Calculated properties

formula & space group & system & functional & remark & result & measured \\
\hline
ordered Mo$_{0.375}$W$_{0.625}$N & Cm & - & PBE & - & density of states within about 0.4 eV of the Fermi level 0.394 states/eV per atom & - \\
Al2 As1 N1 & Pmn2$_{1}$ & uniaxial [100] strain of +2%, laterally clamped & LDA & - & mean distance to the nearest neighbour 2.027 Å; shortest distance from Al to its first shell of neighbours 1.905 Å; longest distance from Al to its first shell of neighbours 2.000 Å & - \\
Pb1 Se2 Sn1 & R$\bar{3}$m & - & HSEsol & - & calculated smallest direct gap 0.285 eV & - \\
Ga3 In1 P6 Tl2 & P$\bar{4}$m2 & - & PBEsol & - & volume 23.1 Å³/atom & - \\
Mo1 S2 Se2 W1 & P3m1 & under 1 GPa pressure & PBE & - & hole mass (harmonic mean over directions) 0.761 m_e & - \\
Sn1 Te4 Ti1 & - & free-standing 2D crystal & HSE06 & - & calculated band gap 0.00 eV & - \\
CuAl2-type CrSb2 & I4/mcm & spins alternating (001) planes & LDA & - & density of states within about 0.4 eV of the Fermi level 1.067 states/eV per atom; largest spin moment on one atom 0.971 μB & CrSb2 (phase not stated): ordered moment 1.94 μB (for Cr, 4 K, neutron diffraction) \\
defect chalcopyrite HgGa2Se4 & I-4 & - & WC & - & hole mass (harmonic mean over directions) 0.251 m_e & - \\
Cl6 Rb2 W1 & Fm$\bar{3}$m & under 1 GPa pressure & PBE & - & density of states within about 0.2 eV of the Fermi level 1.237 states/eV per atom & - \\
Sn2PtSSe5 & - & sheet, +3% biaxial strain in its plane & PBEsol & - & mean distance to the nearest neighbour 2.580 Å; height between the outermost atoms 3.144 Å; shortest distance from Pt to its first shell of neighbours 2.446 Å; longest distance from Pt to its first shell of neighbours 2.520 Å & - \\
Mo2 Nb1 S8 W1 & Cm & - & PBE+D3(BJ) & - & volume 17.6 Å³/atom & - \\
low quartz (SiO$_{2}$) & - & under biaxial strain of -1.5% in the (0001) plane & PBE+D3(BJ) & doubtful & hole mass (harmonic mean over directions) 3.387 m_e & - \\
monoclinic HfO$_{2}$ & - & - & BLYP & - & calculated smallest direct gap 4.036 eV & smallest direct gap 5.61 eV (monoclinic, powder, 300 K, diffuse reflectance) \\
CuAu-ordered In$_{0.5}$Ga$_{0.5}$Sb & P$\bar{4}$m2 & - & optB86b-vdW & doubtful: it includes the strain energy of another functional's geometry & formation energy -0.07 eV/atom & - \\
Mo2 N3 Zr1 & P6$_{3}$22 & under biaxial strain of -1.2% in the (11$\bar{2}$0) plane & PBE & - & density of states within about 0.4 eV of the Fermi level 0.402 states/eV per atom & - \\
NiV2O6 & - & sheet, +0.5% biaxial strain in its plane & PBEsol+U & - & ionization potential 6.73 eV & - \\
WZ InAs & - & - & PBE & - & density 5.316 g/cm³; mean distance to the nearest neighbour 2.678 Å; lattice constant a 4.368 Å; lattice constant c 7.174 Å; mean distance from the In site to its 4 nearest neighbours 2.680 Å & a = 4.274 Å (wurtzite); InAs (F-43m): density 5.66 g/cm³ (given as specific gravity) \\
ordered Ga$_{0.5}$Al$_{0.5}$P & P3m1 & - & PBE & - & volume 20.9 Å³/atom & - \\
Au1 Gd2 Ge1 Si2 & Fmmm & - & PBE+U & - & formation energy -0.72 eV/atom & - \\
Si2N2O & Cmc21 & - & vdW-DF & - & formation energy -1.64 eV/atom & formation enthalpy -925 kJ/mol (sinoite, 298.15 K) \\
Se & P3$_{1}$21 & - & PBE+D3 & - & volume 25.9 Å³/atom & volume 26.10 Å³/atom (diffraction) \\
cubic RbPbBr$_{3}$ & Pm$\bar{3}$m & - & SevenNet-l3i5 (machine-learned potential) & - & shear modulus (Hill average) 7.17 GPa; Young's modulus (Hill average) 19.09 GPa; elastic constant C11 43.39 GPa; elastic constant C12 6.58 GPa; elastic constant C44 3.35 GPa; Poisson's ratio (Hill average) 0.331 & - \\
LN-type ZnSnO$_{3}$ & - & - & PBE & - & calculated band gap 1.10 eV & band gap 3.4 eV \\
Al5 In1 O12 W1 & P1 & under biaxial strain of +1% in the (001) plane & PBEsol & - & hole mass (harmonic mean over directions) 2.967 m_e & - \\